In₄GaNAs₄ (I-4, no. 82) by B3LYP -> calculated widest band gap in the vicinity of the Fermi level 0.546 eV, calculated HOMO-LUMO energy gap ΔE_HL 0.546 eV
BaGaGeH (P3m1) by r2SCAN -> atomic volume 21.3 Å³/atom
Ti₃Ga, (111) film, approximately 9 Å thick, with Al on the outermost Ga sites by vdW-DF-cx -> WF 4.15 eV
BaAg2Bi2 (P21/m) by PBEsol -> Debye temperature from elastic constants 156.5 K
(0 1 0) CoCrP₂ surface (P2₁/m, no. 11), film thickness 7.7 Å by r2SCAN -> net magnetic moment μ 0.42 Bohr magnetons per atom
Nb3Te4 (P63/m), In substituting for Nb, 1 in 18 by LDA (remark: doubtful: it includes the strain energy of another functional's geometry) -> substitution energy E_sub 2.30 eV
BaSe₂O₅ (C2/c, no. 15) by SevenNet-l3i5+D3(BJ) (machine-learned potential) (remark: without LO-TO splitting) -> highest optical phonon frequency at Γ 834 1/cm
ilmenite-type CaSnO₃, Sc on the Sn site, 12.5% Sc doping by HSE06 -> calculated widest band gap in the vicinity of the Fermi level 4.134 eV, calculated HOMO-LUMO energy gap ΔE_HL 0.536 eV, total spin magnetic moment of the cell 1 μB, maximum local spin moment 0.279 μB [measured: undoped CaSnO3 (R-3): band gap = 4.4 eV (powder, optical absorption)]
TiNbMoCo (Imm2, no. 44) by PBEsol -> atomic volume 14.7 Å³/atom
YS2 (P21/c), (001) surface, 11.6 Å film by PET-MAD-S 1.6 (machine-learned potential) -> surface energy γ 0.81 J m-2
La₂Pd₃AuP₄ (P-4m2, no. 115), neutral P-on-Au antisite defect, 40-atom supercell by r2SCAN -> avg. 1NN radial relaxation around the defect (+ outward, − inward) 0.134 Å, largest displacement of a host atom 0.357 Å
Rb₂Ga₂Se₃S (P1, no. 1) by PBEsol -> v_t (polycrystal) 1.357 km s⁻¹, Debye temperature from elastic constants 144.4 K
InBi (Cmce, no. 64), neutral In interstitial, 32-atom supercell by PBEsol -> density of states within about 0.4 eV of the Fermi energy 0.516 states/eV per atom
Sc₂AsSb (P4/mmm, no. 123) by r2SCAN -> atomic volume 23.1 Å³/atom
(1 1 0) CeO surface (Fm-3m, no. 225), film thickness 12.2 Å by r2SCAN -> surface energy γ 1.69 J m-2
(0 1 0) TiMn₂Pt₃ surface (Cmmm, no. 65), film thickness 11.8 Å by SevenNet-0 (machine-learned potential) (remark: not the ground state) -> surface energy γ 1.29 J m-2